First-principles data

Compound, Space group, Case, measured, Method, Remark, Result
Hf2TiNbN4, Cmmm, -, -, PET-MAD-S 1.6 (machine-learned potential), -, relative energy vs. P2/m ordering 5.720 meV per atom
ordered Mg₀.₅Cd₀.₅SnO₂, "Pm, monoclinic", P = 12 GPa, -, MACE-MPA-0+D3(BJ) (machine-learned potential), -, V/N 14.0 Å³ per atom
orthorhombic PdS₂, -, -, -, rVV10, -, DOS within ~0.4 eV of EF 0.168 states/eV per atom
CrTiCN, "P4/mmm, tetragonal", uniaxial [100] strain of -1%, -, GGA-PBEsol, not the ground state, calculated bandgap 0.00 eV
CoAg₂Al₂, "R3̄m, rhombohedral", "spin-polarized, FM", -, LAK, -, calculated bandgap 0.00 eV
ilmenite-type ZnGeO₃, "R3̄, rhombohedral", -, -, rigid-ion Morse (force field), -, V/N 9.7 Å³ per atom
ordered Al₀.₇₅Ga₀.₂₅Sb₀.₅As₀.₅, "Cmm2, orthorhombic", +2.4% equibiaxial strain in (001), -, LDA, -, average electron effective mass 0.12 mₑ
Nb₂VN₃, "Immm, orthorhombic", P = 4.5 GPa, -, BLYP, doubtful, V/N 10.6 Å³ per atom
zinc-blende InSb, F-43m, -, volume 33.85 Å³/atom (diffraction), r²SCAN+D3(BJ)-ATM+SOC, -, V/N 34.8 Å³ per atom
ordered Mg₀.₅Zn₀.₅SnO₃, "R3, rhombohedral", -, -, GGA-PBEsol, -, static dielectric constant ε0 12.7
HgP4, P21/c, -, -, LDA, -, bulk modulus B0 55 GPa
PdNiSn₂, "Pmc2₁, orthorhombic", uniaxial [010] strain of +1.5%, -, GGA-PBEsol, -, calculated bandgap 0.00 eV
SrPbSe₂, "R3̄m, rhombohedral", -, -, MACE-MPA-0 (machine-learned potential), without LO-TO splitting, highest phonon wavenumber at q = 0 (without LO–TO splitting) 139 cm-1
PtOTe, "P3m1, trigonal", -, -, rVV10, -, single-crystal elastic constant C44 6.43 GPa
Co₂InSb, "P2₁, monoclinic", "uniaxial [001] strain of +1.5%, laterally clamped", -, PET-MAD-S 1.6 (machine-learned potential), -, energy relative to the unstrained structure 1.757 meV per atom; uniaxial tensile stress (negative in compression) 2.403 GPa
Ni₄CuIn₅, "P4/m, tetragonal", -, -, LDA, -, V/N 14.6 Å³ per atom